Computed values

thorium tritelluride (ThTe3) (No. 11), sheet, thickness of 2 layers
functional: rVV10
electron affinity χ: 5.17 eV

Sb2S3 (R-3m), sheet, 3 layers
functional: PBE+D3(BJ)
electron affinity χ: 5.15 eV

(100)-oriented Pb2Be2MgS5 surface (No. 12), 12.9 Å thick
functional: HSE06@PBE
electron affinity χ: 4.41 eV

(11-20)-oriented ordered AlP0.5As0.5 surface (No. 160), 5.9 Å thick
functional: HSE06@PBE
electron affinity χ: 4.81 eV

(11-20)-oriented ordered In0.5Ga0.5N surface (No. 156), 5.0 Å thick
functional: GGA-PBEsol
electron affinity χ: 4.63 eV

AgLiS (Cmcm), (100) surface, 9.0 Å film
functional: GGA-PBE
electron affinity χ: 2.90 eV

(11-20)-oriented CdHgSTe surface (No. 156), 4.5 Å thick
functional: GGA-PBEsol
electron affinity χ: 3.57 eV

(11-20)-oriented ZnInAlO4 surface (No. 160), 8.2 Å thick
functional: PBE+D3(BJ)
electron affinity χ: 4.42 eV

rutile GeO2 (P42/mnm), (110) surface, 12.5 Å film
functional: PBE+D3(BJ)
electron affinity χ: 6.40 eV

Sc4SSe3Te2, sheet
functional: r²SCAN
electron affinity χ: 5.06 eV

GaInAsSb (R3m), (11-20) surface, 6.5 Å film
functional: GGA-PBE
electron affinity χ: 4.43 eV

wurtzite ZnTe (P63mc), (11-20) surface, 8.7 Å film
functional: DFT-LDA
electron affinity χ: 3.51 eV
experiment: ZnTe (F-43m): electron affinity = 3.5 eV (approximate value)

wurtzite CdS (P63mc), (11-20) surface, 8.3 Å film
functional: r²SCAN
electron affinity χ: 4.04 eV
experiment: CdS (P63mc): electron affinity = 4.8 eV (single crystal, photoemission)

zirconium trisulfide (ZrS3), sheet
functional: vdW-DF2
electron affinity χ: 5.05 eV

(100)-oriented ordered Sn0.25Si0.75 surface (No. 51), H-terminated 7.9 Å slab
functional: revPBE
electron affinity χ: 3.58 eV

Sb2SeTe2, sheet
functional: HSE
remark: doubtful
electron affinity χ: 4.54 eV